crystal, symmetry, system, functional, remark, result, measured
CaC2, I4/mmm, +4.5% biaxial strain in the (001) plane, GW (G0W0@LDA), -, calculated smallest direct gap 4.629 eV, -
CdZn3Se3Te, R3m, -, PBE0, -, calculated smallest direct gap 2.215 eV, -
CdSbO2F, P21/m, -, DFT (LDA), -, calculated smallest direct gap 1.997 eV, -
GaIn5As3Sb3, Pmm2, +3.6% uniaxial strain along [100], r2SCAN0, doubtful, calculated smallest direct gap 0.913 eV, -
orthorhombic-I ZrO2, Pbca, +4.5% shear strain between [010] and [001], evGW@r2SCAN, -, calculated smallest direct gap 5.777 eV, "unstrained ZrO2 (monoclinic, P21/c): smallest direct gap 5.3 eV (electron energy loss spectroscopy)"
SrY2Te4, P2/m, -, DFT-HSE06, -, calculated smallest direct gap 1.373 eV; shear modulus (Hill average) 20.49 GPa; Young's modulus (Hill average) 50.68 GPa; Poisson's ratio (Hill average) 0.236; longitudinal speed of sound in a polycrystal 3.450 km/s; transverse speed of sound in a polycrystal 2.027 km/s, -
C4H6Cl10Ge4, P-1, -0.5% uniaxial strain along [010], MS0, -, calculated smallest direct gap 4.665 eV, -
YBO2Se, Cmc21, -, DFT-HSE06, -, calculated smallest direct gap 3.884 eV, -
ZnAl2Se2S2, P-4, -, SCAN0, -, calculated smallest direct gap 4.607 eV, -
NOFCl2, P21/c, -, rev-vdW-DF2, -, calculated smallest direct gap 1.450 eV, -
hcp Ar, P63/mmc, -, MS1, -, calculated smallest direct gap 9.491 eV, Ar (Fm-3m): band gap 14.15 eV
CdInGaGeN4, I-4, "-3% uniaxial strain along [100], other dimensions held", DFT-r2SCAN, -, calculated smallest direct gap 1.104 eV, -
C11H24Cl6In2Te2, P-1, -, LC-ωPBE, -, calculated smallest direct gap 9.820 eV, -
BaAu2HfSe4, I222, on the lattice of BaAg2HfSe4, DFT-r2SCAN, -, calculated smallest direct gap 1.253 eV, -
K4Ta3NbO12, Im-3m, "+2% biaxial strain in the (111) plane, other dimensions held", HSE12, -, calculated smallest direct gap 3.616 eV, -
cubic Na3SbSe4, I-43m, at 6 GPa, HSE06@PBE, -, calculated smallest direct gap 1.545 eV, -
Ba3SSe2, Immm, +4.5% shear strain between [001] and [100], vdW-DF-C09, -, calculated smallest direct gap 2.397 eV, -
SrBiO3, P21/c, -, B3LYP, -, calculated smallest direct gap 2.675 eV, -
ReO3-type WO3, -, +1.5% shear strain between [110] and [001], r2SCAN0, -, calculated smallest direct gap 3.767 eV, "unstrained WO3 (P21/c): smallest direct gap 3.5 eV (direct optical gap, photoelectrochemical)"
Bi2SO5, P1, -, PBEsol+D3(BJ), -, calculated smallest direct gap 2.495 eV, -
Al5P2Bi3, Imm2, on the lattice of Al5P2Sb3, DFT-HSE06, -, calculated smallest direct gap 0.358 eV, -
Ruddlesden–Popper Sr4Ti3O10, -, -, M06-2X, -, calculated smallest direct gap 7.099 eV, -
Ba2Y2O4IBr, P4mm, -, MN12-SX, -, calculated smallest direct gap 3.728 eV, -
LiLuPtGe, F-43m, -, MS1, -, calculated smallest direct gap 0.492 eV, -